DFT results

Bi1 Cd1 Pt1 Rh1 (F-43m) / MACE-MPA-0 (machine-learned potential) / volume: 19.3 Å^3/atom
S7 Se1 Zn8 (P3m1), +0.75% (0001) biaxial strain / PBE / volume: 20.8 Å^3/atom
Ag1 Cu2 I3 (I-4m2) / GFN1-xTB (tight binding) / volume: 31.6 Å^3/atom
antiperovskite Fe3GaN / PET-OMat-S (machine-learned potential) / volume: 10.3 Å^3/atom
LiMnPO4 (lithium manganese phosphate) (I-4) / SevenNet-l3i5 (machine-learned potential) / volume: 13.1 Å^3/atom; vs expt.: LiMnPO4 (Pnma): volume 10.81 Å³/atom (diffraction)
Cu5 Hg1 O6 Sb1 (P-31c) / PBE / volume: 12.8 Å^3/atom
Mo1 S4 W1 (P-6m2), P = 0.5 GPa / LDA / volume: 16.9 Å^3/atom
Ge2Sn3Si3 (R3m), at 0.5 GPa / PBEsol / volume: 25.7 Å^3/atom
Mg1 S2 (P63/mmc) / PBE / volume: 20.9 Å^3/atom
BaSi2 (barium disilicide) (P6/mmm) / r2SCAN / volume: 25.4 Å^3/atom; vs expt.: volume 26.87 Å³/atom (diffraction)
Ge3 Si1 (P-6m2) / PET-OMat-S (machine-learned potential) / volume: 22.9 Å^3/atom
Ca2 Ge1 Hg3 (R-3m), under uniaxial strain of +3% in the [11-20] direction / PBE / volume: 25.5 Å^3/atom